[r²SCAN] LiLaBi2 [P4/nmm], +1.5% uniaxial strain along [110], other dimensions held: nearest-neighbor distance averaged over all atoms = 3.090 Å, minimum first-shell distance around Li = 2.895 Å, longest Li bond length in the first coordination shell = 3.708 Å
[SevenNet-l3i5 (machine-learned potential)] Sc2GaAlO6 [P-6m2], -2% biaxial strain in the (0001) plane: energy relative to the unstrained structure = 8.723 meV atom⁻¹, average in-plane stress (tensile positive) = -6.671 GPa
[GW (G₀W₀@LDA)] rock-salt AgBr, -1% biaxial strain in the (111) plane: calculated band gap = 1.8 eV; vs experimental value: unstrained AgBr (Fm-3m): band gap = 2.5 eV (powder, UV-vis diffuse reflectance)
[GGA-PBEsol] orthorhombic calcium zirconium oxide CaZrO3 [Pnma], on the lattice of CrZrO3: electron effective mass = 1.47 m₀
[PET-OMat-S (machine-learned potential)] tetragonal In2PAs [P-4m2], +2% biaxial strain in the (100) plane (remark: without LO-TO splitting): maximum zone-center phonon frequency (no LO-TO splitting) = 272 cm-1
[WC] hexagonal ScMg2Se3F [P-6m2], +3% biaxial strain in the (0001) plane, other dimensions held: energy relative to the unstrained structure = 19.68 meV atom⁻¹, average in-plane stress (tensile positive) = 5.410 GPa
[GGA-PBEsol] triclinic Pb2SSe [P-1], P-1 order (remark: doubtful: it includes the strain energy of another functional's geometry): relative energy E_rel (reference: C2/m ordering) = 1.521 meV atom⁻¹
[GGA-PBEsol] orthorhombic Ni4GeSi [Pmn21], +1% uniaxial strain along [010]: atomic volume = 11 Å^3/atom
[PBE0@PBE] tetragonal barium lead zirconium oxide BaPbZr2O6 [I4mm], +1.6% biaxial strain in the (001) plane (remark: doubtful: the k-points may have missed a band edge, or a crossing of bands): calculated band gap = 5.9 eV
[GGA-PBE] hexagonal iron silicide Fe7Si4 [P-6m2], on the lattice of Fe7Ge4: total magnetic moment per atom = 1.1 μB/atom
[r²SCAN] orthorhombic lanthanum bismuth aluminum oxide LaBiAl2O6 [Imm2]: calculated density = 7.540 g/cm³, nearest-neighbor distance averaged over all atoms = 1.985 Å, lattice constant a = 5.371 Å, b = 7.543 Å, c lattice constant = 5.412 Å, ⟨dNN⟩ (Bi site, 5-fold coordination) = 2.380 Å
[GGA-PBEsol] tetragonal intermetallic RuCoPtIr [P4mm], on the lattice of RuCoPtNi: DOS near EF (about ±0.2 eV) = 1.080 states/eV per atom, ⟨vF⟩ = 3.894 10⁵ m/s, spin polarization near the Fermi level = -17.89 %, maximum local spin moment = 1.115 Bohr magnetons